Calculated properties

With MACE-MPA-0+D3(BJ) (machine-learned potential), we obtain for ScAlO3 (R32) a Voigt–Reuss–Hill shear modulus of 101.4 GPa, a polycrystalline Young's modulus (Hill) of 259.9 GPa, a stiffness matrix element C11 of 363.8 GPa, a stiffness matrix element C12 of 150.3 GPa, a stiffness matrix element C13 of 116.3 GPa and a stiffness matrix element C33 of 301.4 GPa. Experimentally, ScAlO3 (perovskite, Pnma) has a shear modulus of 140 GPa (isotropic aggregate).
Calculations on LiBiZr2Se6 (Pmm2) (at 0.5 GPa) with GGA-PBEsol yield a volume per atom of 28.1 Å3/atom.
Calculations on Ru₂LaKO₆ (P4/mmm, #123) with MACE-MPA-0 (machine-learned potential) yield a stiffness matrix element C44 of 61.52 GPa, a Poisson's ratio (Hill) of 0.352, a speed of sound (longitudinal, polycrystalline) of 6.331 km/s, a polycrystalline transverse sound velocity of 3.029 km/s and an elastic Debye temperature θ_D of 434.0 K.
With GGA-PBEsol, we obtain for SiC (silicon carbide) (R3m, #160) (at 6 GPa) a volume per atom of 10.1 Å3/atom. In the lab, SiC (P3m1) at ambient pressure shows a volume of 10.35 Å³/atom (diffraction).
With GLLB-SC, we obtain for In₃BP₄ (P4̄3m, #215) (at 1.5 GPa) a harmonic mean of the directional hole effective masses of 0.495 m0.
With GGA-PBE, we obtain for Ti₃Sr₂BaO₉ (P3̄m1, #164) (biaxially strained by -1% in the (0001) plane) a calculated E_g (direct) of 2.017 eV.
Calculations on wurtzite magnesium sulfide with GGA-PBEsol yield a Voigt–Reuss–Hill shear modulus of 17.77 GPa, a polycrystalline Young's modulus (Hill) of 48.33 GPa, a Poisson's ratio (Hill) of 0.360, a speed of sound (longitudinal, polycrystalline) of 6.257 km/s, a polycrystalline transverse sound velocity of 2.926 km/s and an elastic Debye temperature θ_D of 347.1 K.
With GGA-PBE, we obtain for WVO₅ (I4mm, #107) (in the unit cell of HfWO₅) a DOS within ~0.2 eV of E_F of 0.346 states/eV per atom, a spin polarization ratio near the Fermi energy of 90.11 % and a largest atomic spin magnetic moment of 0.942 μ_B.
With HSE06@PBE, we obtain for β-tridymite SiO2 (P63/mmc) (at 2 GPa) a calculated band gap E_g of 7.24 eV. When SiO2 (amorphous, fused silica) at ambient pressure is measured, the band gap is 8.9 eV.
Calculations on TiCrN (P3m1) (on the lattice of TiWN) with GGA-PBEsol (remark: doubtful) yield a ρλ perpendicular to the c-axis of 13.59 10⁻¹⁶ Ω m² and a ρλ along the c-axis of 16.51 10⁻¹⁶ Ω m².
Calculations on CuAl2-type RhZr₂ with GGA-PBEsol yield a volume per atom of 19.2 Å3/atom.
Calculations on SnInAg₆ (P4/mmm, #123) (biaxially strained by -4.5% in the (001) plane) with WC yield a calculated band gap E_g of 0.00 eV.
Calculations on KRbO (P4/nmm, #129) with GGA-PBEsol yield a lowest optical-branch frequency at the BZ center (negative for an imaginary mode) of -47.28 cm⁻¹.
Calculations on AuPt (R3̄m, #166) with rSCAN yield a DOS within ~0.4 eV of E_F of 0.562 states/eV per atom.
Calculations on Sn₂AgPd₂ (P3m1, #156) with GGA-PBEsol yield a DOS within ~0.2 eV of E_F of 0.327 states/eV per atom.
With PET-OMAD-S (machine-learned potential), we obtain for AlRu₂Ta (P4/mmm, #123) (uniaxially strained by -0.75% along [100]) an elastic strain energy of 0.876 meV atom⁻¹ and a uniaxial stress (+ tensile, − compressive) of -2.566 GPa.
With r²SCAN, we obtain for baddeleyite (zirconia) an E_form of -3.75 eV atom⁻¹. Measurements on it find a formation enthalpy of -1100.6 kJ/mol (baddeleyite, 298 K).
Calculations on P₄S₃Se₃ (Cm, #8) with PBE+D3(BJ) yield a volume per atom of 19.9 Å3/atom.
Calculations on MoCr₂N₃ (P6̄2c, #190) with SevenNet-l3i5 (machine-learned potential) yield a bulk modulus K of 347 GPa.
Calculations on CuAu-I ordered InGaAs2 (P-4m2) with PET-OMat-S (machine-learned potential) yield a volume per atom of 26.7 Å3/atom.
With MACE-MPA-0 (machine-learned potential), we obtain for rock salt silver bromide a volume per atom of 25.0 Å3/atom. As measured, AgBr (Fm-3m) has a volume of 24.07 Å³/atom (diffraction).
With GGA-PBE, we obtain for Li₃AsO₄ (lithium arsenate) (Pmn2₁, #31) (biaxially strained by +0.5% in the (001) plane) a volume per atom of 10.9 Å3/atom.
Calculations on Co₆MgGe₃Si₃ (P6̄m2, #187) (biaxially strained by +1.2% in the (0001) plane) with GGA-PBE yield a strain component in the direction normal to (0001) of -0.456 %.
With SevenNet-l3i5+D3(BJ) (machine-learned potential), we obtain for In₂NP (Pmc2₁, #26) a volume per atom of 19.9 Å3/atom.